First-principles data

F5 Mn1 Na2 (P2₁/c) | r²SCAN+U (remark: without LO-TO splitting) | top zone-centre optical mode 645 cm⁻¹
Ag2 Ge1 S3 (Cmc2₁) | DFT (r2SCAN) (remark: without LO-TO splitting) | top zone-centre optical mode 415 cm⁻¹
Nb3 Te1 (Pm3̄n) | DFT (r2SCAN) (remark: without LO-TO splitting) | top zone-centre optical mode 267 cm⁻¹
Co1 F6 Sr2 (P2₁/c) | r²SCAN+U (remark: without LO-TO splitting) | top zone-centre optical mode 442 cm⁻¹
Ba1 O3 Sn2 (C2) | DFT (r2SCAN) (remark: without LO-TO splitting) | top zone-centre optical mode 633 cm⁻¹
C₂H₆N₄O (P2₁/c) | r²SCAN+rVV10 (remark: without LO-TO splitting) | top zone-centre optical mode 3595 cm⁻¹
P2 Ru2 Yb1 (I4/mmm) | DFT (r2SCAN) (remark: without LO-TO splitting) | top zone-centre optical mode 402 cm⁻¹
Br2 Hg3 Te2 (I2₁3) | r²SCAN+rVV10 (remark: without LO-TO splitting) | top zone-centre optical mode 181 cm⁻¹
PtTeSe4 (C2/m) | r²SCAN+rVV10 (remark: has imaginary modes; without LO-TO splitting) | top zone-centre optical mode 223 cm⁻¹
Al1 N2 Sc1 (Pmc2₁) | DFT (r2SCAN) (remark: without LO-TO splitting) | top zone-centre optical mode 737 cm⁻¹
KHC4O4Cl2 (P1) | DFT (r2SCAN) (remark: without LO-TO splitting) | top zone-centre optical mode 2087 cm⁻¹
As2 Hg1 (P3̄m1) | r²SCAN+rVV10 (remark: without LO-TO splitting) | top zone-centre optical mode 311 cm⁻¹
Fe3 La1 O9 Sr2 (P3̄m1) | r²SCAN+U (remark: has imaginary modes; without LO-TO splitting) | top zone-centre optical mode 675 cm⁻¹
O7 Si2 Sr1 Zr1 (C2) | DFT (r2SCAN) (remark: without LO-TO splitting) | top zone-centre optical mode 979 cm⁻¹
C15 TaCo₂ | DFT (r2SCAN) (remark: without LO-TO splitting) | top zone-centre optical mode 380 cm⁻¹
α-Sr₂VO₄ (I4/mmm) | r²SCAN+U (remark: without LO-TO splitting) | top zone-centre optical mode 594 cm⁻¹; vs measured: highest zone-centre phonon 605 cm⁻¹ (polycrystal, 280 K, Lorentz fit to infrared reflectivity)
B4 H16 Li1 Y1 (P4̄2m) | r²SCAN+rVV10 (remark: without LO-TO splitting) | top zone-centre optical mode 2587 cm⁻¹
Fe1 Ga1 (R3̄m) | DFT (r2SCAN) (remark: without LO-TO splitting) | top zone-centre optical mode 300 cm⁻¹
Ba2 Cr1 Mo1 O6 (I4/mmm) | r²SCAN+U (remark: without LO-TO splitting) | top zone-centre optical mode 759 cm⁻¹
Br1 Na1 O3 (P2₁3) | DFT (r2SCAN) (remark: without LO-TO splitting) | top zone-centre optical mode 825 cm⁻¹
Ga2 Ni1 Zr6 (P6̄2m) | DFT (r2SCAN) (remark: has imaginary modes; without LO-TO splitting) | top zone-centre optical mode 219 cm⁻¹
Al1 F6 In2 (C2/m) | DFT (r2SCAN) (remark: has imaginary modes; without LO-TO splitting) | top zone-centre optical mode 606 cm⁻¹
F11 Fe6 O1 (Cm) | r²SCAN+U (remark: without LO-TO splitting) | top zone-centre optical mode 714 cm⁻¹
O9 Pb3 Ti1 Zr2 (P3m1) | DFT (r2SCAN) (remark: without LO-TO splitting) | top zone-centre optical mode 793 cm⁻¹
Gd2 O4 Si1 Te1 (Pbcm) | DFT (r2SCAN) (remark: without LO-TO splitting) | top zone-centre optical mode 943 cm⁻¹
Heusler Rh₂CuSn (Fm3̄m) | DFT (r2SCAN) (remark: without LO-TO splitting) | top zone-centre optical mode 210 cm⁻¹
As1 Cd1 P1 Si1 (I2₁2₁2₁) | DFT (r2SCAN) (remark: without LO-TO splitting) | top zone-centre optical mode 461 cm⁻¹
Eu1 H4 Mg1 (Cmc2₁) | DFT (r2SCAN) (remark: without LO-TO splitting) | top zone-centre optical mode 1420 cm⁻¹
Mg3 P3 Y1 (P6₃/mmc) | DFT (r2SCAN) (remark: has imaginary modes; without LO-TO splitting) | top zone-centre optical mode 444 cm⁻¹
As2 Co7 O12 (Imma) | r²SCAN+U (remark: without LO-TO splitting) | top zone-centre optical mode 811 cm⁻¹
Br10 Co1 Er6 (P1̄) | r²SCAN+rVV10 (remark: without LO-TO splitting) | top zone-centre optical mode 267 cm⁻¹
cubic CsGeBr₃ | r²SCAN+rVV10 (remark: has imaginary modes; without LO-TO splitting) | top zone-centre optical mode 81 cm⁻¹; vs measured: CsGeBr3 (R3m): highest zone-centre phonon 160 cm⁻¹ (powder, unpolarised Raman)